DFT results

compound, space group, system, theory, calculated band gap Eg [eV], expt.
InAlN2, "Pna21, #33", -, HSE06@PBE, 2.73, "Al0.5In0.5N (alloy, wurtzite, P63mc): optical gap = 2.56 eV (film, sputtered on sapphire, degenerate n-type 10^20-10^21 cm-3, Burstein-Moss shifted)"
demicheleite-(Cl) (BiSCl), -, -4.5% axial strain in the [010] direction, GW (G0W0 from PBE), 2.65, unstrained BiSCl (Pnma): band gap = 1.9 eV (powder)
wurtzite SiGe, -, -, PW91, 0.44, "Si0.5Ge0.5 (alloy, amorphous): optical gap = 1.45 eV (film, hydrogenated a-Si,Ge:H, about 50 at.% Ge, glow discharge, Tauc plot)"
CsAsF6, "R-3, #148", -, r²SCAN, 6.52, -
AlBAs2, "R3m, #160", +1.5% axial strain in the [0001] direction, PBE0@PBE, 1.56, -
Ba2PCl, "R-3m, #166", under biaxial strain of +1.5% in the (10-10) plane, GGA-PBEsol, 1.05, -
Ti2Pt3Se10, "P-3m1, #164", under biaxial strain of -2.4% in the (0001) plane, PBE+D3(BJ), 0.00, -
rutile HfO2, -, -, mBJ, 5.60, HfO2 (phase not stated): band gap = 5.5 eV (approximate)
tetragonal rutile SnO2, -, -1% axial strain in the [001] direction, HSE06@PBE, 2.79, unstrained SnO2 (P42/mnm): band gap = 3.5 eV (approximate)
Pb2TiSnO6, I4mm, +1.5% biaxial strain in the (001) plane, GGA-PBEsol, 2.08, -
ilmenite-type MgGeO3, R-3, +1.5% uniaxial strain along [11-20], GGA-PBE, 4.17, "unstrained MgGeO3 (Pbca): optical gap = 5.68 eV (polycrystal, 295 K, diffuse reflectance)"
MgCuSe2, P3m1, +4.5% shear strain between [11-20] and [0001], r²SCAN, 0.00, -
In2SbBi, P-4m2, -, DFT-LDA, 0.00, -
Li6PAs, "P4/mmm, #123", -, GGA-PBE, 0.00, -
Gd2MnCoPb2, P-4m2, -, r²SCAN, 0.00, -
sillimanite (Al2SiO5), "Pnma, #62", -, r²SCAN, 5.86, "band gap = 9.1 eV (single crystal, XPS valence edge plus core-level electron energy loss onset)"
TaNb3C4, "P-6m2, #187", under biaxial strain of +1.6% in the (0001) plane, r²SCAN, 0.00, -
ScTeCl, -, "two-dimensional structure, uniaxial strain εxx = -2%, x ∥ shortest lattice vector", HSEsol, 2.97, -
TiVSi2, "Pmm2, #25", under biaxial strain of -1.2% in the (010) plane, r²SCAN, 0.00, -
Ta, Fm-3m, -, r²SCAN+rVV10, 0.00, "Ta (phase not stated): band gap = 0 eV (a metal, no gap)"
HfZrTiSiO8, I-4m2, +2% biaxial strain in the (110) plane, GW (G0W0 from PBE), 5.67, -
CoNiGe, "P3m1, #156", constrained to the PdNiGe lattice, r²SCAN, 0.00, -
InB3P4, "P-43m, #215", -, PBEsol0, 1.26, -
NaBiTi2O6, "R3, #146", -, HSE, 4.06, "Bi0.5Na0.5TiO3 (rhombohedral perovskite, R3c): band gap = 3.07 eV (powder, UV-vis absorption)"
HfZrO4, "Cmmm, #65", under biaxial strain of +1.5% in the (001) plane, GGA-PBE, 3.52, -
Pb2HgSe2Te, Immm, -, WC, 0.00, -
Pb2ZrTiO6, P4/mmm, -, GGA-PBE, 1.57, -
WMoS3Se, "R3m, #160", under biaxial strain of +1.5% in the (0001) plane, rev-vdW-DF2, 0.38, -
TaNbC2, Pmmn, -, r²SCAN, 0.00, -
WMoO6, -, "two-dimensional structure, biaxial strain ε∥ = +1.2%", r²SCAN, 0.20, -
PdNi3, "R-3m, #166", -, SCAN, 0.00, -
In3O4Cl, "P4/mmm, #123", constrained to the Y3O4Cl lattice, GGA-PBE, 0.00, -